Simulation summary

With r2SCAN+rVV10, we obtain for ZrTi3Hg5 (space group I4mm) a volume of 19.2 Å³ per atom. With r2SCAN+rVV10, we obtain for SrIrH7 (space group P21212) a density of 5.58 g/cm³, an energy above competing phases of -17 meV/atom and a cohesive energy of 3.31 eV/atom. Calculations on ZnLi<sub>6</sub>Te<sub>4</sub> (space group P6<sub>3</sub>mc, #186) with r2SCAN+rVV10 yield a density of 4.00 g/cm³ and a cohesive energy of 2.95 eV/atom. Calculations on ordered Sr<sub>0.5</sub>Ca<sub>3.5</sub>Pd (space group Fm-3m, #225) with r2SCAN yield a mean ε2 of the transitions between bands from 800 to 2500 nm of 34.2, a mean absorption of a small sphere in water from 700 to 1350 nm of 5.5 μm² per μm³ and a mean absorption of a small sphere in water from 400 to 700 nm of 65.6 μm² per μm³. Calculations on AgRb<sub>3</sub>O (space group P6<sub>3</sub>/mmc, #194) (element: Ag) with r2SCAN, harmonic yield a lowest optical phonon at Γ (negative if imaginary) by r2SCAN of 22 cm⁻¹, a highest phonon at Γ without the LO shift by r2SCAN of 350 cm⁻¹, a lowest phonon among the waves that double the cell (negative if imaginary) by r2SCAN of 6 cm⁻¹, a most imaginary phonon (negative, or 0 if there is none) by r2SCAN of 0 cm⁻¹, a top of the phonon spectrum by r2SCAN of 350 cm⁻¹ and a mean phonon frequency by r2SCAN of 101 cm⁻¹. Calculations on LiRbO (space group P4/nmm, #129) with r2SCAN+rVV10 yield a net moment of 0.00 μB per atom. With r2SCAN+rVV10, we obtain for AcP (space group Fm-3m, #225) a density of 6.88 g/cm³, an energy above competing phases of -246 meV/atom and a cohesive energy of 5.44 eV/atom. Calculations on MnCaAsH (space group P4/nmm, #129) with r2SCAN yield a net moment of 0.00 μB per atom. Calculations on Au<sub>2</sub>CaLi (space group Fm-3m, #225) with r2SCAN yield a net moment of 0.00 μB per atom. In experiments on Nb2O5 (C2/c), the volume is 11.91 Å³/atom (diffraction). With r2SCAN, we obtain for Nb<sub>2</sub>O<sub>5</sub> (space group C2, #5) a volume of 13.8 Å³ per atom. Calculations on YCsS<sub>2</sub> (space group R-3m, #166) with r2SCAN (remark: without LO-TO splitting) yield a top optical phonon of 273 cm⁻¹. Calculations on AsPO<sub>4</sub> (space group Cc, #9) with r2SCAN, of the electrons alone, at long wavelengths yield a refractive index of 1.799 and a birefringence of 0.217. With r2SCAN, we obtain for Sn<sub>4</sub>Mo<sub>3</sub>Sc<sub>2</sub> (space group Immm, #71) a volume of 21.1 Å³ per atom. With r2SCAN, we obtain for Al<sub>2</sub>Mg<sub>3</sub>O<sub>6</sub> (space group C2/m, #12) a mean electron mass of 0.39 electron masses. With r2SCAN, we obtain for Tl<sub>21</sub>Cd<sub>9</sub>K<sub>14</sub> (space group P-62m, #189) a net moment of 0.00 μB per atom. Calculations on Ti<sub>3</sub>Ca<sub>2</sub>O<sub>8</sub> (space group Cmm2, #35) with r2SCAN yield an electronic permittivity of 4.03, a lowest optical vibration at Γ of 57 cm⁻¹, a highest vibration at Γ, with the longitudinal shift of 934 cm⁻¹ and a mean frequency of the polar vibrations of 95 cm⁻¹. With r2SCAN+D4, we obtain for PtBiI (space group P3m1, #156) an energy of formation of -0.24 eV per atom. Calculations on Na<sub>2</sub>SrC<sub>2</sub>O<sub>6</sub> (space group R-3, #148) with HSE06 yield a calculated least direct gap of 6.56 eV. Calculations on Bi<sub>2</sub>NbO<sub>8</sub>As (space group I-4, #82) with an optimally tuned hybrid (PBE-based, with a spin-orbit correction) yield a calculated excess of the least direct gap over the band gap, by the optimally tuned hybrid of 0.14 eV. Calculations on orthorhombic SnZnN<sub>2</sub> (space group Pna2<sub>1</sub>, #33) with r2SCAN+rVV10 yield an energy of formation of -0.15 eV per atom. With rev-vdW-DF2, we obtain for SnGeI4 (space group P2/c) a calculated band gap of 1.21 eV. With Slack's formula on r2SCAN's elastic constants, we obtain for FePS (space group P2<sub>1</sub>/c, #14) a lattice thermal conductivity at 300 K by Slack's formula of 65.8 W/(m K). With r2SCAN, we obtain for K2ZnTe2 (space group Ibam) an electronic permittivity of 4.55. Calculations on Pd<sub>2</sub>MgSb (space group Fm-3m, #225) with PBE yield an energy of formation of -0.59 eV per atom. With r2SCAN+rVV10, we obtain for PbK<sub>2</sub>O<sub>2</sub> (space group P-1, #2) a hole mass in the heaviest direction of 10.5 mₑ, a holes' distance to the next band at their edge of 0.33 eV, an electrons' least distance to the next band, among the states near their edge of 0.59 eV, a holes' least distance to the next band, among the states near their edge of 0.00 eV, a distance from the electrons' edge to the other spin's of 0.00 eV and a distance from the holes' edge to the other spin's of 0.00 eV. Calculations on NbTa<sub>2</sub> (space group I4/mmm, #139) with r2SCAN yield a density of 13.96 g/cm³, an energy above competing phases of 8 meV/atom, a cohesive energy of 7.45 eV/atom and a states at Fermi level of 1.30 per eV per atom. With r2SCAN, with a core hole, we obtain for ScO(OH)·H<sub>2</sub>O (space group P2<sub>1</sub>, #4) (element: O) a mean O 1s binding energy with a core hole of 529.14 eV and a range of the O 1s binding energies over the sites of 2.81 eV. Calculations on PdTeBr (space group P4<sub>2</sub>/mmc, #131) with r2SCAN+rVV10 yield a ratio of the second-greatest to the greatest of the three principal plasma energies of 0.19. With HSE06, we obtain for ZrK<sub>4</sub>Te<sub>3</sub>Se (space group Pnma, #62) a calculated least direct gap of 3.13 eV. Calculations on Ag<sub>4</sub>Mg<sub>2</sub>Ca (space group I4/mmm, #139) with PBEsol yield a phonon-limited resistivity at 300 K along the best direction of 7.74 μΩ cm, a ratio of the highest to the lowest resistivity by direction of 1.03 and a resistivity at 300 K of a square wire 8 nm wide of 23.2 μΩ cm. With r2SCAN, we obtain for Ba3In2WO9 (space group P-3m1) a mean electron mass of 2.32 electron masses. Calculations on YH (space group P-3m1) with PBEsol yield a calculated band gap of 0.00 eV.